Simulation summary

| Compound | Symmetry | Method | Calculated minimum direct energy gap [eV] | experimental value |
|---|---|---|---|---|
| CoBr₂ (cobaltous bromide) | P3̄m1, No. 164 | r2SCAN0 | 5.02 | CoBr2 (P-3m1): band gap 3.0 eV (film, 1 layer, scanning tunnelling spectroscopy) |